Simulation summary

Task: estimate the PBEsol result for MgCdC2N4 [R-3m, #166] ((1,1) superlattice) (remark: doubtful: two programs disagree under PBEsol).
Answer: κL,c(300 K) 6.538 W/m·K

Q: What does PBEsol give for HgZn7S6Te2 [P3m1, #156] (biaxially strained by +2% in the (0001) plane) (remark: doubtful)?
A: The κL,c(300 K) is 2.120 W/m·K.

Q: What does PBEsol give for GeSi2 [I41/amd, #141] (remark: doubtful: two programs disagree under PBEsol)?
A: The κL,c(300 K) is 44.15 W/m·K.

Q: What does PBEsol give for zinc-blende AlSb (biaxially strained by -3.6% in the (001) plane) (remark: doubtful: two programs disagree under PBEsol)?
A: The κL,c(300 K) is 39.05 W/m·K.
Measurements on unstrained AlSb (F-43m) find a thermal conductivity of 57 W/(m K) (300 K, handbook value).

Task: estimate the PBEsol result for CdGa4Sb4Te [R3m, #160] (remark: doubtful).
Answer: κL,c(300 K) 4.952 W/m·K

Q: What does r2SCAN give for the cadmium mercury zinc telluride CdHgZn2Te4 [P3m1, #156] (remark: doubtful)?
A: The κL,c(300 K) is 1.166 W/m·K.

Q: What does PBEsol give for ferroelectric LiTaO3 [R3c]?
A: The κL,c(300 K) is 7.307 W/m·K.
In the lab, LiTaO3 (R3c) shows a thermal conductivity of 4.4 W/(m K) (298 K).

Q: What does PBEsol give for Cd5HgS5Se [P3m1, #156] (remark: doubtful)?
A: The κL,c(300 K) is 1.495 W/m·K.

Q: What does r2SCAN give for CuGa2AsTe2 [I-4m2, #119] (remark: doubtful)?
A: The κL,c(300 K) is 9.723 W/m·K.

Q: What does r2SCAN give for the cesium scandium oxide CsScO2 [P4/nmm, #129] (remark: doubtful: two programs disagree under PBEsol)?
A: The κL,c(300 K) is 1.677 W/m·K.

Q: What does rev-vdW-DF2 give for berndtite (SnS2) [P-3m1, #164] (shear strain of +2.25% between the [1-100] and [0001] directions) (remark: doubtful: two programs disagree under rev-vdW-DF2)?
A: The κL,c(300 K) is 2.073 W/m·K.
Measurements on SnS2 (P-3m1) find a thermal conductivity of 3.45 W/(m K) (nanostructure, 16 nm, in the basal plane, 295 K, microfabricated thermoelectric measurement platform).

Q: What does r2SCAN give for wurtzite MgTe [P63mc] (remark: doubtful: two programs disagree under PBEsol)?
A: The κL,c(300 K) is 18.27 W/m·K.

Task: estimate the PBEsol result for Sc2CF2 [P-3m1, #164] (remark: doubtful).
Answer: κL,c(300 K) 2.779 W/m·K

Task: estimate the r2SCAN result for B3Al2P4As [R3m, #160] (remark: doubtful).
Answer: κL,c(300 K) 13.20 W/m·K

Q: What does PBEsol give for CdAl4As4Se [R3m] (remark: doubtful)?
A: The κL,c(300 K) is 4.306 W/m·K.

Task: estimate the r2SCAN result for LiPbNO [R3m, #160] (remark: doubtful: two programs disagree under PBEsol).
Answer: κL,c(300 K) 5.958 W/m·K

Q: What does r2SCAN give for Cd4HgSeTe4 [R3m] (remark: doubtful: two programs disagree under PBEsol)?
A: The κL,c(300 K) is 1.283 W/m·K.

Q: What does r2SCAN give for Al7P2As3Sb2 [R3m] (remark: doubtful)?
A: The κL,c(300 K) is 16.68 W/m·K.

Task: estimate the r2SCAN result for the cadmium zinc oxide CdZn2O3 [P3m1, #156] (remark: doubtful).
Answer: κL,c(300 K) 4.917 W/m·K

Q: What does PBEsol give for LaGe2TaO8 [I-4m2, #119] (remark: doubtful: two programs disagree under PBEsol)?
A: The κL,c(300 K) is 3.591 W/m·K.

Task: estimate the rev-vdW-DF2 result for the gallium sulfide GaS [R-3m, #166] (uniaxially strained by -1.5% along [0001]) (remark: doubtful: two programs disagree under rev-vdW-DF2).
Answer: κL,c(300 K) 3.330 W/m·K
In experiments on unstrained GaS (P63/mmc), the thermal conductivity is 10 W/(m K) (single crystal, in the basal plane, 295 K, steady-state heat flow).

Q: What does PBEsol give for Sc3In2YN6 [P-3m1] (remark: doubtful: two programs disagree under PBEsol)?
A: The κL,c(300 K) is 6.864 W/m·K.

Task: estimate the r2SCAN result for In4AlAsP4 [R3m, #160] (remark: doubtful).
Answer: κL,c(300 K) 16.17 W/m·K

Task: estimate the PBEsol result for the cadmium mercury zinc telluride Cd2Hg3Zn3Te8 [P3m1, #156] (remark: doubtful).
Answer: κL,c(300 K) 1.138 W/m·K